Simulation summary

HSE06 gives Tl2Ti4(NO4)(PO4)5 in C2 a volume of 12.8 Å³/atom.
Measurements on Ca4Cu3Zn2P5 (P63/mmc) find a volume of 18.72 Å³/atom (diffraction). r2SCAN+rVV10 predicts that Ca4Cu3Zn2P5 in P6_3/mmc, #194 has a volume of 18.3 Å³/atom.